In the lab, ZrTe (P-6m2) shows a = 3.763, c = 3.862 Å (diffraction). We ran r²SCAN on WC-type ZrTe and found that its unit-cell parameter a is 3.806 angstrom, its c lattice constant is 3.869 angstrom, its calculated density is 7.486 g/cm^3, its mean NN distance is 2.928 angstrom and its average bond length from Te to its 6 closest atoms is 2.928 angstrom. We ran r²SCAN on tetragonal LaNiCuSi2 (space group I-4m2, tetragonal) and found that its unit-cell parameter a is 4.135 angstrom, its c lattice constant is 9.717 angstrom, its calculated density is 6.343 g/cm^3, its mean NN distance is 2.539 angstrom and its smallest interatomic separation is 2.378 angstrom.